Formula, Space group, measured, Theory, Calculated energy gap [eV]
Li2CaAu2As2, R-3m, -, DFT-r2SCAN, 0.00
RhNiLaSi₂, I4̄m2, -, DFT-HSE06, 0.00
MgBr₂, P3̄m1, band gap 8.2 eV, DFT-HSE06, 5.58
V₃GaCoSe₈, R3m, -, DFT-HSE06, 1.26
ZnRb₂SeS, P2₁/m, -, DFT-HSE06, 2.25
Bi₂La₄S₉, Pnma, -, DFT-HSE06, 1.70
ZrFe3, P63/mmc, -, DFT-r2SCAN, 0.00
HfAc₂SrO₆, R3, -, DFT-HSE06, 5.25
C₈H₁₂N₂O₅, P1̄, -, DFT-HSE06, 5.97
Mo2P4O15, P21/c, -, r2SCAN+U, 2.96
Ag4Te3S8, R-3m, -, DFT-HSE06, 0.00
IrGdBr₆, C2, -, DFT-HSE06, 3.04
YWN3, C2/m, -, DFT-HSE06, 1.40
PaCa₃Na₂Te₆, C2/m, -, r2SCAN+rVV10, 1.00
InMnSr₂Te₅, Cmc2₁, -, DFT-HSE06, 0.00
CuFeY₂C, P4/mmm, -, DFT-r2SCAN, 0.00
Al₂V₃Ti, P4/nmm, -, DFT-r2SCAN, 0.00
NaY(BH4)4, Cmcm, -, DFT-HSE06, 7.05
Ti11Co4Ga9, Cmmm, -, DFT-r2SCAN, 0.00
layered perovskite RuSr₂O₄, I4/mmm, -, DFT-HSE06, 0.00
La4GaAl3, Pmm2, -, DFT-r2SCAN, 0.00
BaUSi2O8, Cmcm, -, DFT-HSE06, 4.62
C₃₂H₂₆O₂, P1̄, -, DFT-HSE06, 2.21
BiBaBS₄, P2₁/m, BiBaBS4 (C2/m): band gap 2.34 eV (experimental value quoted from Geng et al.), DFT-HSE06, 2.52
La₅NaSe₈, I4̄, -, DFT-HSE06, 2.40
Ba₃P₂Se₈, P3̄m1, -, r2SCAN+rVV10, 0.94
Al₂La₂Ge₃, C2/m, -, DFT-HSE06, 0.00
AuGeS, Amm2, -, DFT-r2SCAN, 0.00
AlAsSe₄, C2/c, -, DFT-HSE06, 1.63
Sr₃Li₂Si₂, Pbcm, -, DFT-HSE06, 0.71
C12H14N2NiO4, C2/c, -, DFT-HSE06, 3.91
Co₂CaO₄, Cmcm, -, DFT-HSE06, 2.76